DFT results

DFT-LDA gives Rb2Pt3Te4 (Fmmm) a ΔHf of -0.56 eV atom⁻¹.

rev-vdW-DF2 predicts that Ti2Al (P63/mmc) has a ΔHf of -0.32 eV atom⁻¹.

r2SCAN meta-GGA gives Zn₆HgS₆Se (R3m) (remark: without LO-TO splitting) a top zone-centre optical mode of 338 cm-1.

r2SCAN meta-GGA gives Co₂AlSi (Fm-3m) ((110) in-plane biaxial strain of +0.8%) a V/N of 10.9 Å3/atom.

Measurements on PbS (Fm-3m) find a volume of 26.06 Å³/atom (250 K, diffraction). rev-vdW-DF2 predicts that galena (PbS) (Fm-3m) has a V/N of 27.7 Å3/atom.

DFT (PBEsol) predicts that Li₂PbGeSe₂S₂ (Fmm2) has a hole effective mass mh* harmonically averaged over directions of 0.576 m₀, a highest phonon frequency at q = 0 for the cell used in the calculation of 377.6 cm-1 and an energy of mixing ΔE_mix (reference states: Li₂PbGeSe₄ and Li₂PbGeS₄, both in space group I-42m) of 4.261 meV atom⁻¹.

PBE0-1/3 predicts that Mg₃CdSe₄ (P-4m2) has a calculated VBM–CBM gap of 4.13 eV.

HSE06 hybrid DFT predicts that Cs2Ca2SbBi (P4mm) has a bulk modulus K of 17 GPa.

DFT (PBEsol) gives Sr₂Ca₂P₂S (I4/mmm) (remark: doubtful) a direction-averaged optical dielectric constant of 8.863 and a directionally averaged long-wavelength refractive index of 2.977.

HSE06 hybrid DFT predicts that CaYIr₄ (F-43m) ((001) in-plane biaxial strain of +3%) has a calculated VBM–CBM gap of 0.00 eV.

r2SCAN meta-GGA predicts that Mg₂Ta₂Ti (I4/mmm) has an electronic DOS in a window of about ±0.2 eV centered on the Fermi energy of 0.801 states/eV per atom.

HSE12 predicts that ErPtP (F-43m) has a net magnetic moment μ of 1.00 Bohr magnetons per atom.

AM05 gives Mg₄TaNbN₆ (C2) a hole effective mass mh* harmonically averaged over directions of 0.497 m₀.

SevenNet-l3i5 (machine-learned potential) predicts that Sc₂HfGa (P4/mmm) has a ΔHf of -0.26 eV atom⁻¹.

rev-vdW-DF2 gives Mg₃Hf₂TiIr₃Al₃ (Imm2) ((001) in-plane biaxial strain of +1.5%) a calculated minimum direct energy gap of 1.125 eV.

PET-MAD-S 1.6 (machine-learned potential) gives ZnMoN₂ (P6₃/mmc) a bulk modulus K of 279 GPa.